| crystal | symmetry | case | functional | remark | result | measured |
|---|---|---|---|---|---|---|
| SnPt3S5Te3 | P1 | - | HSE06+D3(BJ) | - | N(E) within ~0.4 eV of E<sub>F</sub> 0.100 states/eV per atom | - |
| Ni-Cu-Sn compound NiCu<sub>11</sub>Sn<sub>4</sub> | Pmm2, #25 | neutral Sn-on-Cu antisite (Sn<sub>Cu</sub>) (site 2 of 6), 32-atom supercell | DFT-r2SCAN | - | N(E) within ~0.4 eV of E<sub>F</sub> 0.258 states/eV per atom | - |
| PdFeOTe | P4/nmm | (101) surface, 3.5 Å film | CHGNet 0.3.0 (machine-learned potential) | doubtful: the cells may differ in a second way, such as a distortion that only some of them made, so their differences needn't come from the stated change | γ<sub>surf</sub> 0.29 J/m2 | - |
| Ta2WSe4Te2 | P3m1 | As substituting for Se (site 2 of 4), 1 in 16 | r²SCAN+rVV10 | doubtful: the cell's symmetry or starting geometry may have kept it from a lower structure | N(E) within ~0.4 eV of E<sub>F</sub> 0.541 states/eV per atom | - |
| terbium tantalate | C2/c, #15 | - | DFT-PBEsol | - | smallest interatomic separation 1.864 Å | - |
| BaCF<sub>2</sub>MnO<sub>3</sub> | P6<sub>3</sub>/m, #176 | - | BLYP | - | maximum local spin moment 4.551 Bohr magnetons | - |
| Hf6MnZn5 | Immm | - | r²SCAN+rVV10 | - | N(E) within ~0.4 eV of E<sub>F</sub> 0.421 states/eV per atom | - |
| Zr-Rh-Pd-Al compound Zr<sub>3</sub>Rh<sub>2</sub>PdAl<sub>3</sub> | P31m, #157 | Mn-on-Rh substitution (Mn<sub>Rh</sub>), 1 of 6 replaced | DFT-HSE06 | - | N(E) within ~0.4 eV of E<sub>F</sub> 0.385 states/eV per atom | - |
| Li<sub>2</sub>O<sub>6</sub>TeTi | R3, #146 | - | rMS-RPBEl | - | computed E<sub>g</sub> 3.32 eV | Li2O6TeTi (Pnn2): band gap 3.67 eV |
| Sr-Ca-Zn compound SrCa<sub>3</sub>Zn | Cm, #8 | neutral vacant Ca site (Va<sub>Ca</sub>) (site 3 of 6), 30-atom supercell | r²SCAN+SOC | - | N(E) within ~0.4 eV of E<sub>F</sub> 1.050 states/eV per atom | - |
| CaCo5Zn7 | C2 | neutral Zn vacancy (next to 1 Ca, 6 Co and 7 Zn), 26-atom cell, from the pure elements | DFT-HSE06 | doubtful: it includes the strain energy of another functional's geometry | formation energy 0.96 eV | - |
| CrB-type GaSc | - | - | r²SCAN+SOC | - | formation enthalpy -0.70 eV per atom | - |
| Ba-Cu-Sn compound Ba<sub>2</sub>CuSn<sub>3</sub> | Fmmm, #69 | neutral vacant Ba site (Va<sub>Ba</sub>) (next to 4 Cu and 8 Sn), 24-atom supercell | DFT-r2SCAN | - | N(E) within ~0.4 eV of E<sub>F</sub> 0.432 states/eV per atom | - |
| La3Bi2Te | P-3m1 | (11-20) surface, 4.6 Å film | r²SCAN+rVV10 | - | work function φ 3.00 eV | - |
| Mo<sub>4</sub>SSe<sub>2</sub>Te<sub>5</sub> | Cm, #8 | Br-on-Se substitution (Br<sub>Se</sub>) (site 2 of 2), 1 of 4 replaced | optB88-vdW | doubtful: it includes the strain energy of another functional's geometry | substitution energy E<sub>sub</sub> 0.70 eV | - |
| LiH<sub>4</sub>PCO<sub>3</sub> | P2<sub>1</sub>/c, #14 | - | SCAN+rVV10 | - | computed E<sub>g</sub> 6.34 eV | - |
| Y-Ti-Co compound YTi<sub>2</sub>Co<sub>2</sub> | I4/mmm, #139 | (100) face, film 16.4 angstroms in thickness | DFT-PBEsol | - | N(E) within ~0.2 eV of E<sub>F</sub> 1.015 states/eV per atom | - |
| L12 GeNi<sub>3</sub> | Pm-3m, #221 | - | TM | - | N(E) within ~0.4 eV of E<sub>F</sub> 0.665 states/eV per atom | - |
| Te2As2S | R-3m | sheet, 2 layers | vdW-DF-cx | - | electron affinity χ 4.15 eV | - |
| Pt-Cu-Ga compound Pt<sub>2</sub>CuGa | P4/mmm, #123 | Au-on-Pt substitution (Au<sub>Pt</sub>), x_Au = 6.25% | DFT-r2SCAN | - | N(E) within ~0.4 eV of E<sub>F</sub> 0.206 states/eV per atom | - |
| Co5Ni4Ag3 | Cm | - | DFT-PBEsol | - | mean separation ⟨d⟩ between silver and its 12 closest neighbors 2.683 Å | - |
| Mg<sub>3</sub>CdZn<sub>2</sub>S<sub>6</sub> (magnesium cadmium zinc sulfide) | Cm, #8 | Na-on-Mg substitution (Na<sub>Mg</sub>) (site 1 of 3), 1 of 9 replaced | DFT (LDA) | doubtful: it includes the strain energy of another functional's geometry | substitution energy E<sub>sub</sub> 2.68 eV | - |
| AsCuOSr<sub>2</sub> | P2<sub>1</sub>/m, #11 | - | r²SCAN+rVV10 | - | effective mass of electrons 0.74 m_0 | - |
| Zr-Ni-In compound ZrNi<sub>4</sub>In | F-43m, #216 | Au-on-Ni substitution (Au<sub>Ni</sub>), 1 of 16 replaced | DFT-r2SCAN | - | substitution energy E<sub>sub</sub> 0.46 eV | - |
| BaSrIn<sub>4</sub>O<sub>8</sub> (barium strontium indium oxide) | Pm, #6 | - | DFT-HSE06 | - | density 6.322 g cm⁻³; average nearest-neighbor distance ⟨d<sub>NN</sub>⟩ 2.220 Å; unit-cell parameter a 6.337 Å; length of lattice vector b 4.317 Å; unit-cell edge length c 7.950 Å; interaxial angle β in the conventional cell 101.2 degrees | - |
| Mo-Al compound Mo<sub>3</sub>Al<sub>8</sub> | C2/m, #12 | Re-on-Mo substitution (Re<sub>Mo</sub>) (12-fold site), 1 of 9 replaced | DFT-HSE06 | - | substitution energy E<sub>sub</sub> 0.82 eV | - |
| Ti-Ta-Co compound Ti<sub>5</sub>TaCo<sub>6</sub> | Cmmm, #65 | (010) face, film 6.3 angstroms in thickness | r²SCAN+rVV10 | doubtful: it includes the strain energy of another functional's geometry | γ<sub>surf</sub> 2.57 J/m2 | - |
| Ag2SiTe3 | Imm2 | (010) surface, 19.4 Å film | SCAN | - | work function φ 4.82 eV | - |
| FPRuSr | P4/nmm, #129 | - | PBEsol+DMFT | - | maximum PM-phase persistent d-shell moment 0.079 Bohr magnetons; largest equal-time local magnetic moment of any d shell 1.415 Bohr magnetons; effective mass enhancement 1.095 | - |
| Sn4Cd2Te5S | Cmmm | - | DFT-HSE06 | doubtful: the cell and its end members may not have kept one structure | E<sub>mix</sub> (ref. Sn<sub>2</sub>CdS<sub>3</sub> and Sn<sub>2</sub>CdTe<sub>3</sub>, both I4/mmm) 20.05 meV atom⁻¹ | - |
| ordered Sn<sub>0.4375</sub>Ge<sub>0.375</sub>Si<sub>0.1875</sub> | Pm, #6 | neutral Ge-on-Si antisite (Ge<sub>Si</sub>) (site 1 of 3), 32-atom cell, μ<sub>i</sub> = μ<sub>i</sub>(pure element) | r²SCAN+rVV10 | - | formation energy -0.11 eV | - |
| CdLiPSe<sub>4</sub>(100) surface | I-4, #82 | film 9.3 angstroms in thickness | r²SCAN+D3(BJ) | - | electron affinity χ 3.76 eV | - |